Calculated properties

At the DFT (r2SCAN) level, O5 Sn1 W1 (I4mm) shows an average electron effective mass of 1.36 m0. At the PET-OMat-S (machine-learned potential) level, Cd1 Mn1 S2 (Cm) (under uniaxial strain of -2.4% in the [010] direction) shows an average volume per atom of 23.9 Å³/atom. According to rev-vdW-DF2, Mo1 Se8 Sn2 V1 (Pm) ((001) in-plane biaxial strain of -0.8%) has an average volume per atom of 23.1 Å³/atom. At the PBEsol+D3(BJ) level, B6 La1 (Pm$\bar{3}$m) (under uniaxial strain of +1.5% in the [001] direction) shows an average volume per atom of 10.0 Å³/atom. Experiment gives unstrained B6 La1 (Pm-3m) a volume of 10.26 Å³/atom (diffraction). According to DFT (PBEsol), ordered Hf$_{0.25}$Zr$_{0.75}$O$_2$ (C222) has a K$_0$ of 185 GPa. According to DFT (PBE), a 2D sheet of Mo1 S1 Se3 Te2 W2 (both in-plane lattice constants changed by +1.5%) (remark: doubtful) has a hole effective mass m$_h$* harmonically averaged over directions of 0.485 m0. According to DFT (r2SCAN), 10H-SiC (P3m1) has an average volume per atom of 10.3 Å³/atom. Experimentally, SiC (P3m1) has a volume of 10.34 Å³/atom (diffraction). At the DFT (PBEsol) level, SnSi4 (Cm) (+2.4% biaxial strain in the (001) plane, other dimensions held) (remark: doubtful: the gap is so narrow that the bands may be crossed or inverted) shows a computed band gap of 0.06 eV. According to vdW-DF-cx, Cu1 Zr1 (Cmcm) (under uniaxial strain of +3% in the [001] direction, other dimensions fixed) has a D(E) averaged from about 0.2 eV below to about 0.2 eV above E$_F$ of 0.991 states/eV per atom and a mean magnitude of the group velocity on the Fermi surface of 2.297 10⁵ m/s. According to LAK, ordered Hf$_{0.5}$Ti$_{0.5}$RuO$_4$ (Pm) (pressure: 8 GPa) (remark: doubtful: the average over energy may be far from the value at the Fermi level itself, and can even change the other way) has a D(E) averaged from about 0.4 eV below to about 0.4 eV above E$_F$ of 0.459 states/eV per atom. At the DFT (LDA) level, gamma-TiH (P4$_2$/mmc) shows an average volume per atom of 9.4 Å³/atom. According to DFT (PBEsol), Co1 Mn1 Ni6 (P4/mmm) has a unit-cell edge length a of 3.484 Å, a c-axis length of 7.007 Å, a calculated density of 9.097 g/cc, an average nearest-neighbor distance of 2.448 Å, a minimum first-shell distance around Ni of 2.443 Å and a maximum distance from Ni to its first-shell neighbors of 2.499 Å.